A sheet of ordered TiCl1.5Br1.5 was studied in DFT (LDA), where its largest spin moment on one atom equals 0.853 μB. Within HSE06@PBE, LaTaO4 (space group P-4m2, No. 115) (at 4.5 GPa) is found to have a calculated smallest direct gap of 4.278 eV. 2H-PbI2 (space group P-3m1) was studied in r²SCAN+rVV10, where its volume equals 42.6 Å³ per atom. When it is measured, the volume is 41.79 Å³/atom (diffraction). LiFePO4 (space group I-4, No. 82) (no spin) was studied in DFT-PBE, where its calculated band gap equals 0.00 eV.